Computed values

| Crystal | Symmetry | System | lab value | Method | Remark | Result |
|---|---|---|---|---|---|---|
| TiVMoCo | F-43m | (110) surface, 8.4 Å film | - | DFT-HSE06 | - | calculated VBM–CBM gap 0.00 eV |
| ordered AlP₀.₅Sb₀.₅ | I4̄2d, tetragonal | (110)-oriented surface, 10.3 Å thin film | - | BEEF-vdW | - | E_vac − E_CBM 4.60 eV |
| ordered In₀.₄Ga₀.₆P₀.₈As₀.₂ | Imm2, orthorhombic | - | - | DFT-PBEsol | - | calculated VBM–CBM gap 0.82 eV |
| Sr6RhGa2 | P31m | neutral Sr vacancy (11-fold site), 27-atom cell, from the pure elements | - | DFT-HSE06 | doubtful: it includes the strain energy of another functional's geometry | formation enthalpy 1.17 eV |
| PtAg3 | Pm-3m | Cu substituting for Pt, 1 in 8 | - | DFT-r2SCAN | - | substitution energy E_sub 0.31 eV |
| Ta₅Nb₄Pd intermetallic | P4/mmm, tetragonal | - | - | PBEsol+DMFT | - | maximum dynamically screened moment of a d shell in the paramagnetic state 0.124 μ_B; largest instantaneous d-shell magnetic moment 1.739 μ_B |
| titanium rhodium silicide (TiRh₂Si) | I4/mmm, tetragonal | neutral Rh-on-Ti antisite defect (Rh_{Ti}), 32 atoms/cell | - | DFT-PBEsol | - | density of states N(E) averaged over approximately E_F ± 0.4 eV 0.488 states/eV per atom |
| C₄NZr₅ | Immm, orthorhombic | neutral Zr vacancy (V_{Zr}) (site 3 of 3), 30 atoms/cell | - | DFT-PBEsol | - | density of states N(E) averaged over approximately E_F ± 0.4 eV 0.235 states/eV per atom |
| LiInS2 | Pna21 | (100) surface, 10.3 Å film | bulk LiInS2 (orthorhombic wurtzite-type (beta-NaFeO2 type), Pna21): band gap = 3.57 eV (single crystal, 300 K, optical absorption edge) | r2SCAN+D3(BJ)-ATM | - | calculated smallest valence-to-conduction band gap at the same k-point 2.170 eV |
| ScHfAg intermetallic | Pnma, orthorhombic | (001)-oriented surface, 12.1 Å thin film | - | r2SCAN+D3(BJ)-ATM | - | density of states N(E) averaged over approximately E_F ± 0.2 eV 1.482 states/eV per atom |
| As₂Ga₃Sb | Cmc2₁, orthorhombic | (110)-oriented surface, 8.1 Å thin film | - | DFT-PBEsol | - | surface energy per unit area 0.53 J/m² |
| Cd₂Hg₄S₅Se | P1, triclinic | - | - | Stillinger-Weber (force field) | - | volume 25.5 Å³/atom |
| La3Bi2Se | - | (10-10) film, about 12 Å thick (on the ordered crystal's own axes), with Mo for the outermost Bi | - | DFT-PBEsol | - | mean nearest-neighbour distance 2.932 Å; vertical height h between the lowest and highest atoms 9.691 Å; nearest-neighbour distance from a substitution site to the rest of the slab 2.483 Å |
| Li5Y3 | Amm2 | - | - | DFT-r2SCAN | doubtful | calculated VBM–CBM gap 0.00 eV |
| Zr3IrN | Cmcm | Sn substituting for Zr (15-fold site), 1 in 18 | - | SG4 | doubtful: it includes the strain energy of another functional's geometry | substitution energy E_sub 1.55 eV |
| sodium indium chloride (Na₃InCl₆) | R3̄, rhombohedral | neutral Na vacancy (V_{Na}) (site 2 of 2), 30 atoms/cell | - | DFT-r2SCAN | - | mean outward relaxation of the nearest neighbours around the defect 0.008 Å; maximum host-atom displacement 0.094 Å |
| lanthanum aluminum telluride (La₆AlTe₂) | P6̄2m, hexagonal | - | - | MS-PBEl | - | density of states N(E) averaged over approximately E_F ± 0.2 eV 1.241 states/eV per atom |
| titanium tantalum telluride (TiTa₂Te₄) | C2/m, monoclinic | (110)-oriented surface, 10.4 Å thin film | - | DFT-r2SCAN | doubtful | E_vac − E_F 4.46 eV |
| Mg₂Sc₂Cu intermetallic | I4/mmm, tetragonal | neutral Mg vacancy (V_{Mg}), 25 atoms/cell | - | DFT-HSE06 | doubtful: the average over energy may be far from the value at the Fermi level itself, and can even change the other way | density of states N(E) averaged over approximately E_F ± 0.4 eV 0.517 states/eV per atom |
| AsCu₃S₄ | P4̄3m, cubic | Cd replacing As (Cd_{As}), substituted fraction x = 1/4 | - | DFT-r2SCAN | - | density of states N(E) averaged over approximately E_F ± 0.4 eV 0.442 states/eV per atom |
| AlN | F-43m | Ni substituting for Al, 1 in 27 | - | MACE-MPA-0 (machine-learned potential) | - | substitution energy E_sub 5.22 eV |
| CaAg3In | I4mm | (100) surface, 4.1 Å film | - | DFT-PBEsol | doubtful | density of states N(E) averaged over approximately E_F ± 0.2 eV 0.457 states/eV per atom |
| Pt₂S₂Se₄Zr | Cm, monoclinic | sheet, 4-layer slab | - | r2SCAN+D3(BJ) | - | directionally averaged hole effective mass (harmonic mean) 2.171 m_e |
| As₂In₇Sb₅ | P1, triclinic | neutral Sb interstitial (Sbᵢ), 42-site supercell, all Δμ = 0 relative to the elemental phases | - | r2SCAN+D4 | doubtful: it includes the strain energy of another functional's geometry | formation enthalpy 2.46 eV |